PBE+SOC run on rocksalt hafnium nitride in Fm-3m, no. 225 finished: C44 = 117.2 GPa, Poisson's ratio (Hill) = 0.255, polycrystalline longitudinal elastic wave velocity vl = 5.885 km/s, transverse acoustic velocity vT in polycrystalline form = 3.375 km/s, elastic Debye temperature θD = 491.1 K [measured: C44 = 150 GPa (rock salt), Poisson's ratio = 0.25 (cubic), Debye temperature = 421 K (B1, calorimetric, computed per mole of metal atoms only, low-temperature specific heat)]
MS2 run on H12CuSnN2O6 in P-1, no. 2 finished: magnetic moment per atom = 0.05 Bohr magnetons per atom
GFN1-xTB (tight binding) run on Ni4GeSi3 in Pm (remark: doubtful: it relaxed to a cell whose proportions differ from the given one's by over 8%) finished: incompressibility = 90 GPa
GGA-PBEsol run on Nb2TiVO8 in Pmmm, no. 47, -1.5% biaxial strain in the (001) plane finished: largest Ti–ligand distance in the first coordination shell = 2.039 Å, out-of-plane strain ε⊥ for the (001) orientation = 0.725 %
PBE+D3(BJ) run on CdI2-type magnesium iodide finished: Voigt–Reuss–Hill shear modulus = 10.56 GPa, Hill Young's modulus EH = 26.41 GPa, C11 = 49.46 GPa, C12 = 13.80 GPa, C13 = 6.28 GPa
MACE-MPA-0 (machine-learned potential) run on Ga2AlN2P in P3m1, no. 156 finished: incompressibility = 107 GPa
SevenNet-0 (machine-learned potential) run on IrNi3Si8 in Cmmm, no. 65 finished: Voigt–Reuss–Hill shear modulus = 11.81 GPa, Hill Young's modulus EH = 34.52 GPa, Poisson's ratio (Hill) = 0.461, polycrystalline longitudinal elastic wave velocity vl = 5.249 km/s, transverse acoustic velocity vT in polycrystalline form = 1.415 km/s, elastic Debye temperature θD = 199.9 K
r²SCAN run on B2 TiRu in Pm-3m, no. 221, -0.8% biaxial strain in the (110) plane finished: minimum optical phonon frequency ω_min at the Γ point (imaginary modes negative) = 228.5 cm-1
PET-MAD-S 1.6 (machine-learned potential) run on In5AlP2As4 in Pm, no. 6, -0.8% biaxial strain in the (001) plane finished: strain energy per atom = 1.366 meV/atom, mean in-plane stress σ∥ (positive = tensile) = -1.035 GPa
PET-MAD-S 1.6+D3(BJ) (machine-learned potential) run on cubic double perovskite barium zinc tungstate, -1.2% uniaxial strain along [110] finished: volume = 13.2 Å3/atom [measured: unstrained Ba2ZnWO6 (Fm-3m): volume = 13.37 Å³/atom (diffraction)]
PBE+D3(BJ) run on HfTeSe in P3m1, no. 156, on the lattice of PdTeSe finished: computed energy gap = 0.00 eV
WC run on niobium phosphide (NbP) in I41md, no. 109 finished: volume = 15.7 Å3/atom
GGA-PBEsol run on K4AgAuBiSb in Cm finished: volume = 33.6 Å3/atom
GGA-PBEsol run on InGaNSb in Pmm2, no. 25 (remark: doubtful) finished: density of states N(E) averaged over approximately EF ± 0.2 eV = 0.275 states/eV per atom
rev-vdW-DF2 run on CuBiS2 in P3m1, no. 156 finished: ρ = 5.980 g/cc, average nearest-neighbour interatomic distance = 2.412 Å, a-axis lattice constant = 3.887 Å, lattice parameter c = 7.144 Å, average Cu-site bond length (4 nearest neighbors) = 2.292 Å [measured: CuBiS2 (emplectite, Pnma): density = 6.393 g/cm³ (calculated from cell, X-ray)]
rVV10 run on SnGeBi4Te8 in C2/m finished: a-axis lattice constant = 28.15 Å, unit-cell edge length b = 4.472 Å, lattice parameter c = 7.761 Å, ρ = 6.993 g/cc, average nearest-neighbour interatomic distance = 3.110 Å, β (conventional cell) = 95.38 °
SevenNet-0 (machine-learned potential) run on Ni3Sn3In in Cm finished: Voigt–Reuss–Hill shear modulus = 21.05 GPa, Hill Young's modulus EH = 58.95 GPa
GGA-PBE run on ordered FeGe0.25Si0.75 in R3, no. 146, +2% biaxial strain in the (0001) plane finished: strain energy per atom = 11.61 meV/atom, mean in-plane stress σ∥ (positive = tensile) = 7.770 GPa
r²SCAN run on defect chalcopyrite mercury thiogallate finished: volume = 22.9 Å3/atom [measured: volume = 22.21 Å³/atom (diffraction)]
GGA-PBEsol run on scandium tantalate (ScTaO4) in C2/m, no. 12 finished: volume = 13.6 Å3/atom
PW91 run on InGaAlAs3 in Fdd2, no. 43 (remark: doubtful: it includes the strain energy of another functional's geometry) finished: formation energy = -0.35 eV atom⁻¹
GGA-PBE run on NiCu in Pmmn, no. 59 finished: highest spin magnetic moment among all atomic sites = 0.266 μ_B
PBE+D3(BJ) run on ordered Cd0.5Hg0.5Br2 in P-4m2, no. 115, +0.75% biaxial strain in the (001) plane finished: volume = 33.2 Å3/atom
SevenNet-0 (machine-learned potential) run on ZrNbO4 in P-4m2, no. 115 finished: minimum optical phonon frequency ω_min at the Γ point (imaginary modes negative) = 100.6 cm-1